DFT (r2SCAN) predicts that NaCl-type BaO (remark: without LO-TO splitting) has a maximum zone-center phonon frequency (no LO-TO splitting) of 104 1/cm. Measurements on BaO (Fm-3m) find a highest zone-centre phonon of 146 cm⁻¹ (infrared TO mode).
SevenNet-l3i5 (machine-learned potential) gives trigonal AgLiTe2Zn [No. 156] (remark: without LO-TO splitting) a maximum zone-center phonon frequency (no LO-TO splitting) of 306 1/cm.
DFT (r2SCAN) gives rhombohedral MoN3TaW [No. 146] (remark: without LO-TO splitting) a maximum zone-center phonon frequency (no LO-TO splitting) of 558 1/cm.
DFT (r2SCAN) predicts that tetragonal GeS4Tl2Zn [No. 121] (remark: without LO-TO splitting) has a maximum zone-center phonon frequency (no LO-TO splitting) of 391 1/cm.